Formula, Symmetry, Theory, Remark, Result, experiment
α-caesium chloride, #221, revPBE+D3, -, lattice constant a 4.197 Å, a = 4.118 Å (CsCl type)
Ba2YGaTe5, Cmc21, revPBE, -, lattice constant a 4.536 Å; unit-cell parameter b 20.957 Å; unit cell dimension c 14.394 Å, "a = 4.441, b = 20.035, c = 14.053 Å (153 K, diffraction, on the paper's own axes)"
Pb₄Ga₄GeS₁₂, #114, rev-vdW-DF2, -, lattice constant a 12.776 Å; unit cell dimension c 6.093 Å, "a = 12.673, c = 6.128 Å"
Cs₂HgSn₃Se₈, #19, B3LYP, it relaxed far from the starting structure, lattice constant a 8.343 Å; unit-cell parameter b 14.415 Å; unit cell dimension c 19.561 Å, "a = 7.92, b = 12.666, c = 18.538 Å (293 K, diffraction, on the paper's own axes)"
C15 ZrFe₂, #227, vdW-DF3-opt2, -, lattice constant a 6.964 Å, a = 7.065 Å (C15)
pyrite-type silicon diarsenide, -, vdW-DF-cx, -, lattice constant a 6.044 Å, a = 6.023 Å (diffraction)
Pd₂HfIn, #225, r²SCAN+rVV10, -, lattice constant a 6.519 Å, "a = 6.53 Å (polycrystal, powder XRD)"
lithium zinc phosphide (LiZnP), #216, r²SCAN+D4, -, lattice constant a 5.683 Å, a = 5.76 Å (filled zincblende)
monoclinic germanium monophosphide, -, SCAN, -, lattice constant a 16.190 Å; unit-cell parameter b 3.630 Å; unit cell dimension c 9.555 Å; beta 106.03 °, "a = 15.14, b = 3.638, c = 9.19 Å (on the paper's own axes)"
Pb₂NbO₂(SeO₃)₂Cl, #4, rev-vdW-DF2, -, lattice constant a 8.522 Å; unit-cell parameter b 5.442 Å; unit cell dimension c 10.752 Å; beta 111.49 °, -
Tl₄CdI₆, #128, vdW-DF3-opt2, -, lattice constant a 9.125 Å; unit cell dimension c 9.637 Å, "a = 9.229, c = 9.605 Å (293 K, diffraction)"
SbAs, R3m, r²SCAN+D4, -, lattice constant a 4.053 Å; unit cell dimension c 10.937 Å, "a = 4.066, c = 10.889 Å (single crystal, 295 K, single-crystal X-ray diffraction)"
beta-pyrochlore CsOs₂O₆, -, BEEF-vdW, -, lattice constant a 10.287 Å, a = 10.149 Å (β-pyrochlore)
spinel LiTi₂O₄, #227, optB86b-vdW, -, lattice constant a 8.386 Å, "a = 8.403 Å (normal spinel, powder x-ray diffraction)"
zirconium nickel stannide half-Heusler, -, HSE06, -, lattice constant a 6.096 Å, a = 6.115 Å (powder X-ray diffraction)
xenotime terbium(III) phosphate, -, r²SCAN+rVV10, -, lattice constant a 6.896 Å; unit cell dimension c 6.036 Å, "a = 6.941, c = 6.07 Å (zircon)"